Computed values

Q: What does DFT-r2SCAN give for Sc<sub>3</sub>CoGe<sub>2</sub> (Pnma, No. 62)?
A: The average volume per atom is 18 Å3/atom.

Q: What does DFT-HSE06 give for Sc<sub>2</sub>Ti<sub>2</sub>O<sub>7</sub> (C2/m, No. 12)?
A: The average volume per atom is 13 Å3/atom.

Task: estimate the DFT-r2SCAN result for PrRhCd2 (Cmcm).
Answer: average volume per atom 22 Å3/atom

Q: What does DFT-r2SCAN give for TaMnIr<sub>2</sub> (P4/mmm, No. 123)?
A: The average volume per atom is 15 Å3/atom.

Q: What does DFT-r2SCAN give for Ca<sub>2</sub>RuO<sub>4</sub> (P2<sub>1</sub>/c, No. 14)?
A: The average volume per atom is 13 Å3/atom.
Measurements on Ca2RuO4 (Pbca) find a volume of 12.69 Å³/atom (diffraction).

Task: estimate the DFT-r2SCAN result for La<sub>3</sub>Co (Pnma, No. 62).
Answer: average volume per atom 30 Å3/atom

Task: estimate the DFT-r2SCAN result for Er<sub>2</sub>PdSi<sub>3</sub> (P6/mmm, No. 191).
Answer: average volume per atom 19 Å3/atom

Task: estimate the DFT-r2SCAN result for CsAg<sub>3</sub>S<sub>2</sub> (C2/m, No. 12).
Answer: average volume per atom 24 Å3/atom
Experimentally, it has a volume of 24.09 Å³/atom (diffraction).

Q: What does DFT-r2SCAN give for HgCd<sub>2</sub>O<sub>3</sub> (Immm, No. 71)?
A: The average volume per atom is 13 Å3/atom.

Task: estimate the DFT-r2SCAN result for La<sub>5</sub>Zr<sub>3</sub>N<sub>8</sub> (R-3m, No. 166).
Answer: average volume per atom 16 Å3/atom

Task: estimate the DFT-r2SCAN result for Laves phase Mg<sub>2</sub>Cu<sub>3</sub>Si.
Answer: average volume per atom 14 Å3/atom

Q: What does DFT-r2SCAN give for Cu<sub>3</sub>As (P6<sub>3</sub>/mmc, No. 194)?
A: The average volume per atom is 13 Å3/atom.
Measurements on Cu3As (P-3c1) find a volume of 13.48 Å³/atom (diffraction).

Task: estimate the DFT-r2SCAN result for Pr<sub>2</sub>VO<sub>4</sub>(AsO<sub>4</sub>) (I-4m2, No. 119).
Answer: average volume per atom 15 Å3/atom

Q: What does DFT-r2SCAN give for Cu<sub>2</sub>GaAlO<sub>4</sub> (P-3m1, No. 164)?
A: The average volume per atom is 10 Å3/atom.

Q: What does DFT-r2SCAN give for SrSc<sub>2</sub>Pt<sub>3</sub> (Pnma, No. 62)?
A: The average volume per atom is 21 Å3/atom.

Q: What does r2SCAN+U give for Ba<sub>24</sub>Mn<sub>7</sub>SbO<sub>40</sub> (Imm2, No. 44)?
A: The average volume per atom is 18 Å3/atom.

Task: estimate the r2SCANh result for Ga<sub>15</sub>BN<sub>16</sub> (Im-3m, No. 229).
Answer: average volume per atom 9 Å3/atom

Q: What does DFT-r2SCAN give for Co16Ru47Cu (Cm)?
A: The average volume per atom is 13 Å3/atom.

Task: estimate the DFT-r2SCAN result for Y<sub>2</sub>WO<sub>6</sub> (P2<sub>1</sub>2<sub>1</sub>2<sub>1</sub>, No. 19).
Answer: average volume per atom 13 Å3/atom
Experimentally, it has a volume of 13.01 Å³/atom (diffraction).

Task: estimate the r2SCANh result for layered perovskite Sr<sub>2</sub>VO<sub>4</sub>.
Answer: average volume per atom 13 Å3/atom
Experimentally, it has a volume of 13.22 Å³/atom (diffraction).

Q: What does r2SCAN+rVV10 give for Zn<sub>2</sub>SiTe<sub>4</sub> (I-42m, No. 121)?
A: The average volume per atom is 30 Å3/atom.

Task: estimate the DFT-HSE06 result for SrGeO<sub>3</sub> (P-1, No. 2).
Answer: average volume per atom 15 Å3/atom
When SrGeO3 (C2/c) is measured, the volume is 15.91 Å³/atom (293 K, diffraction).

Task: estimate the r2SCAN+rVV10 result for Na<sub>3</sub>HoI<sub>6</sub> (C2, No. 5).
Answer: average volume per atom 37 Å3/atom

Task: estimate the DFT-r2SCAN result for 1T-PdS<sub>2</sub>.
Answer: average volume per atom 20 Å3/atom
Experimentally, PdS2 (Pbca) has a volume of 18.99 Å³/atom (diffraction).

Task: estimate the DFT-r2SCAN result for U3Co2Ni4 (P-1).
Answer: average volume per atom 14 Å3/atom

Q: What does DFT-r2SCAN give for Ca<sub>2</sub>ZrO<sub>4</sub> (Pbam, No. 55)?
A: The average volume per atom is 13 Å3/atom.

Q: What does DFT-HSE06 give for ZnFeGe<sub>2</sub>O<sub>6</sub> (C2/c, No. 15)?
A: The average volume per atom is 12 Å3/atom.

Task: estimate the r2SCAN+U result for Ag<sub>4</sub>Mn<sub>3</sub>O<sub>8</sub> (R32, No. 155).
Answer: average volume per atom 12 Å3/atom

Q: What does DFT-r2SCAN give for LuGa(BO3)2 (R-3)?
A: The average volume per atom is 10 Å3/atom.

Task: estimate the DFT-r2SCAN result for Ag<sub>3</sub>Sn<sub>2</sub>Ge<sub>3</sub>P<sub>6</sub> (I-43m, No. 217).
Answer: average volume per atom 21 Å3/atom
Experiment gives it a volume of 20.26 Å³/atom (diffraction).

Q: What does DFT-HSE06 give for AgBi<sub>4</sub>Cu<sub>3</sub>W<sub>8</sub>O<sub>32</sub> (P-1, No. 2)?
A: The average volume per atom is 14 Å3/atom.

Task: estimate the DFT-r2SCAN result for AgCuSe2 (P21/c).
Answer: average volume per atom 20 Å3/atom